DFT results

| Formula | Symmetry | Case | Method | Remark | Result | expt. |
|---|---|---|---|---|---|---|
| Ag3ClI2 | Imm2 | - | N12-SX | - | theoretical direct gap Eg,dir 2.248 eV | - |
| nickel silicide (NiSi2) | Fm-3m | -1.5% biaxial strain parallel to (001) | r²SCAN | - | average volume per atom 13 A^3/atom | unstrained NiSi2 (Fm-3m): volume = 13.17 Å³/atom (diffraction) |
| scandium palladium antimonide (ScPd2Sb) | Fm-3m | - | MACE-MPA-0 (machine-learned potential) | doubtful: the cell is unstable against strain in DFT | isotropic shear modulus μ (Hill approximation) 19.62 GPa; Hill-averaged Young's modulus 55.73 GPa; elastic modulus C11 119.2 GPa; elastic modulus C12 115.9 GPa; elastic modulus C44 57.70 GPa; ν_VRH 0.421 | - |
| Cr3HfCN3 | P4/mmm | - | r²SCAN | - | theoretical energy gap 0.0 eV | - |
| BaSrPCl | R3m | - | optB88-vdW | doubtful | orientationally averaged effective hole mass (harmonic average) 0.857 m_0 | - |
| chromium silver zinc sulfide (Cr4AgZnS8) | F-43m | - | HSE | - | E_form -0.9 eV atom⁻¹ | - |
| lanthanum thallium sulfide (LaTlS2) | R-3m | - | r²SCAN | without LO-TO splitting | highest phonon wavenumber at q = 0 (without LO–TO splitting) 242 cm-1 | - |
| Ca2Mo2NO5 | P4/mmm | - | MACE-MPA-0 (machine-learned potential) | - | average volume per atom 13 A^3/atom | - |